Compound & Space group & experiment & Method & Cell volume per atom [Å³ per atom] \\
\hline
Li2NiO2 & Immm & volume = 9.39 Å³/atom (diffraction) & r2SCAN meta-GGA & 9 \\
Cs2HfS3 & No. 12 & - & DFT (PBE) & 39 \\
Y3Mg3Co4 & No. 65 & - & r2SCAN meta-GGA & 20 \\
Hg3Se2Cl2 & I213 & volume = 26.56 Å³/atom (diffraction) & r2SCAN+rVV10 & 27 \\
HoMg & No. 221 & volume = 26.47 Å³/atom (diffraction) & r2SCAN meta-GGA & 27 \\
Na2Mn2BiAs & No. 99 & - & r2SCAN+rVV10 & 23 \\
Li2SiAs2 & No. 19 & - & r2SCAN+rVV10 & 19 \\
CsMnScSe3 & No. 63 & - & r2SCAN+rVV10 & 28 \\
Ba2CaAl3Ge3 & No. 194 & - & r2SCAN meta-GGA & 27 \\
NaP2ON3 & P1 & - & HSE06 hybrid DFT & 12 \\
K2Sr3Si8 & No. 166 & - & r2SCAN meta-GGA & 34 \\
SrCu2As4 & I4/mmm & - & HSEsol & 22 \\